[r²SCAN] Si6Ge5Sn (P-4m2), neutral H interstitial defect (H_i), 24-atom cell, μi = μi(pure element): energy of formation = 1.59 eV
[rVV10] GaSF (R3m), ultrathin sheet, layer count 3 (remark: doubtful): electron work function = 3.44 eV
[r²SCAN] In2S3 (I41/amd), As substituting for S (site 1 of 3), 1 in 24 (remark: doubtful): calculated maximum gap around the Fermi energy = 0.812 eV [experiment: undoped In2S3 (beta, tetragonal, I41/amd): band gap = 2.0 eV (single crystal, optical absorption)]
[PBEsol+DMFT] VSn2Se6 (R-3) (remark: not the ground state): largest long-lived d-shell local moment in the paramagnetic state = 0.652 μ_B, largest instantaneous d-shell magnetic moment = 1.941 μ_B, m*/m_band = 1.339
[r²SCAN] KAlTi2O6 (C2/c), (010) surface, 11.4 Å film: surface energy σ = 1.30 J m-2
[GGA-PBEsol] Pb5STe4 (R-3m), (11-20) face, 4.5-Å-thick slab: ionisation energy = 4.71 eV
[HSE12s] CdBr2 (P6_3mc), ultrathin sheet, layer count 2: calculated band-gap energy = 4.45 eV [experiment: bulk CdBr2 (R-3m): band gap = 4.5 eV]
[GGA-PBEsol] Ta2MoCN2 (Pm): calculated band-gap energy = 0.00 eV